Within MACE-MPA-0 (machine-learned potential), N-site O (6-fold site) in SrHf3N4 (P63/mmc) (sublattice concentration 1/24) is found to have a substitution energy of -1.38 eV.

Within MGGAC, Au2GaSn2 (Cmc21) is found to have an electronic density of states near the Fermi level (within about 0.2 eV) of 0.240 states/eV per atom.

Within DFT-PBEsol, the (110) facet of NaBaHgBi (F-43m) (5.7-Å-thick slab) is found to have an E_vac − E_VBM of 3.14 eV.

The (10-10) facet of C14 Laves phase BaMg2 (17.0-Å-thick slab) was studied in DFT (r2SCAN), where its average nearest-neighbor distance equals 3.341 Å, its film thickness (nucleus to nucleus) equals 15.46 Å and its shortest interatomic distance equals 3.060 Å.

The (11-20) surface of In4AlN2As3 (R3m) (7.8 Å film) was studied in hybrid DFT (HSE06), where its computed band gap equals 1.02 eV.

Within r2SCAN+D3(BJ)-ATM, Al-site Zn in BaMg5Al2 (Immm) (sublattice concentration 1/16) is found to have an electronic density of states near the Fermi level (within about 0.4 eV) of 0.401 states/eV per atom.

The (11-20) facet of Ni2Ag2In5Bi (P3m1) (4.5-Å-thick slab) was studied in hybrid DFT (HSE06) (remark: doubtful: it includes the strain energy of another functional's geometry), where its specific surface energy equals 0.51 J m⁻².

Within N12-SX, a neutral Zr-on-Bi antisite in Zr6TiBi2 (P31m) (27-atom cell) (remark: doubtful: the average over energy may be far from the value at the Fermi level itself, and can even change the other way) is found to have an electronic density of states near the Fermi level (within about 0.4 eV) of 0.568 states/eV per atom.

Within SCAN, a neutral N interstitial in ZrPd2Si2 (I4/mmm) (25-atom cell, from the pure elements) (remark: doubtful: it includes the strain energy of another functional's geometry) is found to have a defect formation enthalpy ΔHf of 0.21 eV.

C-site Br in rhombohedral Ni3C (sublattice concentration 1/8) was studied in r2SCAN+rVV10, where its electronic density of states near the Fermi level (within about 0.4 eV) equals 0.594 states/eV per atom.

A neutral vacant In site in ordered Ir3In0.5Al0.5 (P4/mmm) (supercell size: 32 atoms) was studied in DFT (r2SCAN), where its electronic density of states near the Fermi level (within about 0.4 eV) equals 0.930 states/eV per atom.

Within DFT-PBEsol, the (010) facet of Na2Cu2CrTe4 (C2/m) (7.9-Å-thick slab) is found to have a specific surface energy of 0.48 J m⁻².

Neutral interstitial vanadium in SrHfV2O8 (P-3m1) (supercell size: 36 atoms) was studied in DFT (r2SCAN), where its maximum host-atom displacement Δr_max equals 0.840 Å.

A neutral vacant Y site (site 2 of 4) in Y8CoIn3 (P63mc) (supercell size: 24 atoms) was studied in DFT (LDA), where its computed energy gap between occupied and unoccupied states equals 0.000 eV.

Within mBEEF, the (010) surface of PtSeTe (P21/m) (3.9 Å film) is found to have a work function φ of 4.50 eV.

Within DFT-PBEsol, Pd substituting for Cu in CoNi2Cu (P4/mmm) (1 in 8) is found to have an electronic density of states near the Fermi level (within about 0.4 eV) of 1.024 states/eV per atom, a degree of spin polarisation around EF of -55.65 %, a M_tot per cell of 22.39 Bohr magnetons and a highest spin magnetic moment among all atomic sites of 1.738 Bohr magnetons.

Y8Co3IrPd2 (Pm) was studied in DFT-PBEsol, where its mean atomic volume equals 21.3 A^3/atom.

Within DFT (r2SCAN), Pt-site Ga in L12 Pt3In (sublattice concentration 1/24) is found to have an electronic density of states near the Fermi level (within about 0.4 eV) of 0.530 states/eV per atom.

S-site As in Zn3SSe2 (Cc) (sublattice concentration 1/6) was studied in DFT (r2SCAN), where its substitution energy equals 2.61 eV.

O substituting for N (site 3 of 4) in Ti2W5C3N4 (P3m1) (25% O) was studied in DFT (r2SCAN), where its electronic density of states near the Fermi level (within about 0.4 eV) equals 0.355 states/eV per atom.

Within WC, Ca3SnPb2Hg3O6Cl6 (Cm) (remark: doubtful: it includes the strain energy of another functional's geometry) is found to have a ΔE_mix vs. Cm CaPbHgO2Cl2 and Cm CaSnHgO2Cl2 of -2.409 meV per atom.

Within hybrid DFT (HSE06), Zn12SbAs7O24 (P1) (remark: doubtful: it includes the strain energy of another functional's geometry) is found to have a ΔE_mix vs. P21/c Zn3As2O6 and P21/c Zn3Sb2O6 of -0.038 meV per atom.

Rb2CaZn2SeS3 (Cm) was studied in SevenNet-0 (machine-learned potential), where its VRH shear modulus G equals 13.18 GPa, its VRH Young's modulus equals 33.94 GPa, its highest Gamma-point phonon wavenumber of the calculated cell equals 282.4 1/cm, its ΔE_mix vs. C2/m Rb2CaZn2Se4 and C2/m Rb2CaZn2S4 equals 0.029 meV per atom, its Poisson's ratio (Voigt–Reuss–Hill average) equals 0.288 and its vL (polycrystal) equals 3.517 km/s.

Within RS-DDH, GaPO2S2 (P1) is found to have a computed largest energy gap near the Fermi level of 5.228 eV and a computed energy gap between occupied and unoccupied states of 5.228 eV.

The (100) facet of CsCu5Se3 (Pmma) (19.8-Å-thick slab) was studied in vdW-DF2, where its computed band gap equals 0.00 eV. In the lab, bulk CsCu5Se3 (Pmma) shows a band gap of 1.4 eV (optical absorption).

RuIrCo3 (Imm2) was studied in HISS, where its computed band gap equals 0.00 eV.

Within hybrid DFT (HSE06), a neutral Sb antisite on the In site in ordered In0.5Ga1.5NSb (R3m) (32-atom host supercell, chemical potentials taken from the elemental phases) (remark: doubtful: it includes the strain energy of another functional's geometry) is found to have a defect formation enthalpy ΔHf of 1.36 eV.

Within SevenNet-0 (machine-learned potential), ordered Mg0.4Cd0.6O (Imm2) is found to have a mean atomic volume of 15.0 A^3/atom.

The (11-20) facet of InSiO3 (P-31m) (4.8-Å-thick slab) was studied in DFT (LDA), where its electron affinity (EA) equals 5.05 eV.

Within hybrid DFT (HSE06), SrMg3C8 (Cm) is found to have a ρ_calc of 2.551 g/cm³, an average nearest-neighbor distance of 1.609 Å, a length of lattice vector a of 13.79 Å, a cell length b of 3.614 Å, a cell parameter along the c axis of 6.879 Å and a lattice parameter β (conventional cell) of 103.0 degrees.

LiAl3In2S4Se4 (P-4) was studied in DFT (r2SCAN), where its mean atomic volume equals 24.4 A^3/atom.

Neutral interstitial Cr in AgTl2CrCl6 (C2/m) (supercell size: 30 atoms) was studied in DD-r2SCANH (remark: doubtful), where its computed largest energy gap near the Fermi level equals 0.932 eV.